According to PBEsol, gallium(III) nitride (under biaxial strain of -1% in the (0001) plane) has a shear modulus (VRH average) of 107.5 GPa, an aggregate Young's modulus Y (VRH) of 274.0 GPa, a C11 of 362.1 GPa, a C12 of 145.3 GPa and a C13 of 101.0 GPa. Measurements on unstrained GaN (P63mc) find a shear modulus of 120 GPa (isotropic average) and a C13 of 106 GPa (single crystal, 300 K). Measurements on unstrained GaN (hexagonal, P63mc) find a Young's modulus of 305 GPa (Voigt average of measured single-crystal stiffnesses). Measurements on unstrained GaN (wurtzite, P63mc) find a C11 of 390 GPa (single crystal, bulk) and a C12 of 145 GPa (single crystal, bulk).